First-principles data

| compound | space group | case | experiment | functional | remark | average volume per atom [Å3/atom] |
|---|---|---|---|---|---|---|
| Y2CoMnCSi2 | Cm | -1% uniaxial strain along [001] | - | SevenNet-0 (machine-learned potential) | - | 15.8 |
| rhombohedral V₂Sr₃O₈ | No. 166 | - | volume = 14.10 Å³/atom (diffraction) | r2SCAN meta-GGA | - | 14.1 |
| orthorhombic Ag₂KAsO₄ | No. 23 | - | Ag2KAsO4 (I-42m): volume = 15.42 Å³/atom (293 K, diffraction) | r2SCAN meta-GGA | - | 15.4 |
| orthorhombic Cd₃Pb₂SeTe₄ | No. 71 | - | - | SevenNet-0 (machine-learned potential) | - | 30.5 |
| ZnSiO3 | R3c | - | ZnSiO3 (C2/c): volume = 11.05 Å³/atom (diffraction) | rigid-ion Morse (force field) | - | 8.9 |
| AuInSnTe4 | I-4 | - | - | MACE-MPA-0 (machine-learned potential) | - | 35.4 |
| Au3Cu | Pm-3m | +2% biaxial strain in the (110) plane | unstrained Au3Cu (Pm-3m): volume = 17.07 Å³/atom (diffraction) | PET-OMat-S (machine-learned potential) | - | 16.8 |
| Ca2HfSnPN3 | Pm | - | - | GGA-PBEsol | - | 15.4 |
| C3FBrTe3 | P21/c | at 4 GPa | - | BEEF-vdW | - | 21.6 |
| orthorhombic Co₂BaSi | No. 59 | - | - | r2SCAN meta-GGA | - | 20.8 |
| tetragonal PbPd₅Re | No. 123 | - | - | r2SCAN meta-GGA | - | 17.3 |
| orthorhombic CrCoSb | No. 62 | - | - | r2SCAN meta-GGA | doubtful | 16.4 |
| Pt2Ag5Au5 | Pmmm | -1% uniaxial strain along [010] | - | MACE-MPA-0 (machine-learned potential) | - | 17.5 |
| 1T-HfS2 | P-3m1 | +1% uniaxial strain along [0001] | - | HSE06+D3 | - | 22.9 |
| Ti3Si5C8 | P3m1 | -1% biaxial strain in the (11-20) plane | - | r2SCAN meta-GGA | - | 11.2 |
| MgBe3Ge4P8 | C2 | -2.25% biaxial strain in the (001) plane | - | PET-OMat-S (machine-learned potential) | - | 18.3 |
| monoclinic C₂₂H₁₄N₂ | No. 14 | - | volume = 9.59 Å³/atom (293 K, diffraction) | HSE06+D3 | - | 9.3 |
| WRuCu | I4mm | - | - | r2SCAN meta-GGA | - | 13.8 |
| cubic Rh₂NbMg | No. 225 | - | - | GGA-PBEsol | - | 15.1 |
| HfTiNi2Si2 | R3m | -1% biaxial strain in the (0001) plane | - | r2SCAN meta-GGA | - | 14.8 |
| rhombohedral YSc₂B₂N₅ | No. 160 | pressurized to 1.5 GPa | - | PET-MAD-S 1.6 (machine-learned potential) | - | 10.8 |
| C40 MoSi₂ | - | - | MoSi2 (I4/mmm): volume = 13.42 Å³/atom (diffraction) | GGA-PBEsol | - | 13.2 |
| rhombohedral CdPb₆STe₆ | No. 160 | (0001) biaxial strain, ε = -0.5% | - | GFN1-xTB (tight binding) | - | 28.8 |
| orthorhombic Hg₄CdSeTe₄ | No. 44 | - | - | HSE06 hybrid DFT | - | 34.0 |
| orthorhombic AlGa₄As₂Sb₃ | No. 44 | - | - | r2SCAN meta-GGA | - | 26.4 |
| MoSn4S10 | P-3m1 | - | - | rev-vdW-DF2 | - | 21.9 |
| tetragonal GaZr₄B | No. 124 | - | - | r2SCAN meta-GGA | - | 18.4 |
| rock-salt TiC | Fm-3m | +0.5% uniaxial strain along [110] | unstrained TiC (Fm-3m): volume = 10.13 Å³/atom (diffraction) | r2SCAN meta-GGA | - | 10.2 |
| rhombohedral BiBa₂SbO₆ | - | - | volume = 15.66 Å³/atom (diffraction) | MACE-MPA-0 (machine-learned potential) | - | 16.3 |
| monoclinic InRbAs | No. 12 | - | - | TM | - | 32.3 |
| tetragonal Bi₂Pb₅OSe | No. 123 | - | - | SG4 | - | 28.9 |
| orthorhombic Mg₄CaBaP₄ | No. 65 | - | - | BEEF-vdW | - | 23.1 |